Calculated properties

| crystal | symmetry | system | theory | remark | highest zone-center phonon frequency [cm-1] | lab value |
|---|---|---|---|---|---|---|
| AlScN2 | C2/m, No. 12 | ε_biax = +3% in the (100) plane, all other strains zero | DFT-PBEsol | without LO-TO splitting | 708 | - |
| RbBrF6 | R-3m | -1.5% biaxial strain in the (10-10) plane | DFT-HSE06 | without LO-TO splitting | 596 | unstrained RbBrF6 (R-3): highest zone-centre phonon = 564 cm⁻¹ (powder, Raman spectroscopy at room temperature) |
| MnPSe | Pmn21 | - | DFT-PBEsol | without LO-TO splitting | 433 | - |
| Sr4ZnCdBi4 | Cm | +3.6% biaxial strain in the (001) plane, other dimensions held | MACE-MPA-0 (machine-learned potential) | without LO-TO splitting | 122 | - |
| LuSc3N4 | P-6m2, No. 187 | - | DFT-PBEsol | without LO-TO splitting | 613 | - |
| AcCuSeO6 | P312 | on the lattice of AcCuTeO6 | DFT-HSE06 | without LO-TO splitting | 697 | - |
| Mg2Cd4SeTe5 | P3m1, No. 156 | - | PET-OMat-S (machine-learned potential) | without LO-TO splitting | 285 | - |
| SnGe3Si6 | Imm2, No. 44 | -3% equibiaxial strain in (100) | PET-MAD-S 1.6 (machine-learned potential) | without LO-TO splitting | 522 | - |
| RbCoF6 | R-3m, No. 166 | - | DFT-PBEsol | without LO-TO splitting | 658 | - |
| CsKS | P4_2/mmc, No. 131 | - | DFT-HSE06 | without LO-TO splitting | 178 | - |
| Ga5B3N6As2 | P3m1, No. 156 | - | DFT-PBEsol | without LO-TO splitting | 1059 | - |
| SrCaCu2 | Fm-3m | - | optPBE-vdW | without LO-TO splitting | 165 | - |
| KLi2AsBr6 | R-3, No. 148 | - | DFT-r2SCAN | without LO-TO splitting | 287 | - |
| In2Al4P3As3 | P3m1, No. 156 | +1% equibiaxial strain in (0001) | DFT-r2SCAN | without LO-TO splitting | 455 | - |
| ZrMoS4 | Pm, No. 6 | +1.5% equibiaxial strain in (001) | r²SCAN+D3(BJ) | without LO-TO splitting | 386 | - |
| K2ThCu2S4 | C2/m, No. 12 | at 1.5 GPa | PET-OMat-S+D3(BJ) (machine-learned potential) | without LO-TO splitting | 318 | - |
| BaCaBiTaO6 | Cm, No. 8 | at the lattice parameters of BaSrBiTaO6 | DFT-PBEsol | without LO-TO splitting | 728 | - |
| BaTaN2 | R-3m, No. 166 | - | DFT-PBEsol | without LO-TO splitting | 564 | - |
| Be2Cd2HgTe5 | R3m, No. 160 | - | DFT-PBEsol | without LO-TO splitting | 480 | - |
| Ba2YAuO6 | Fm-3m, No. 225 | - | DFT-r2SCAN | without LO-TO splitting | 728 | - |
| ScZnGaSi | Pmmm, No. 47 | - | DFT-PBEsol | without LO-TO splitting | 327 | - |
| Ga2Te5 | I4/m | +1.2% uniaxial strain along [001] | DFT-PBEsol | without LO-TO splitting | 225 | - |
| BeMgSi2As4 | I-42m, No. 121 | - | DFT-PBEsol | without LO-TO splitting | 511 | - |
| rutile germanium dioxide | - | shear strain of +5.4% between the [001] and [100] directions | SOGGA | without LO-TO splitting | 825 | unstrained GeO2 (rutile-type, P42/mnm): highest zone-centre phonon = 873 cm⁻¹ (300 K, micro-Raman spectroscopy) |
| RhPt2Zn | Cmmm, No. 65 | ε_biax = -4.5% in the (001) plane, all other strains zero | DFT-r2SCAN | without LO-TO splitting | 289 | - |
| LN-type zinc metastannate | - | +0.75% [0001] uniaxial strain | DFT-r2SCAN | without LO-TO splitting | 697 | - |
| chalcopyrite silver indium telluride | - | - | DFT-r2SCAN | without LO-TO splitting | 164 | highest zone-centre phonon = 168 cm⁻¹ (far-infrared reflectivity) |
| ZrMgSi | P-6m2 | - | PET-OMAD-S (machine-learned potential) | doubtful: it relaxed to a cell whose proportions differ from the given one's by over 8%; without LO-TO splitting | 423 | - |
| NaAgS | F-43m, No. 216 | - | DFT-PBEsol | without LO-TO splitting | 240 | - |
| antiperovskite Sc3InN | Pm-3m, No. 221 | -1% [111] uniaxial strain | PET-MAD-S 1.6 (machine-learned potential) | without LO-TO splitting | 456 | - |
| B8 barium oxide | - | - | DFT-HSE06 | without LO-TO splitting | 437 | BaO (Fm-3m): highest zone-centre phonon = 146 cm⁻¹ (infrared TO mode) |
| PbTaF6 | R-3, No. 148 | - | DFT-PBEsol | without LO-TO splitting | 590 | - |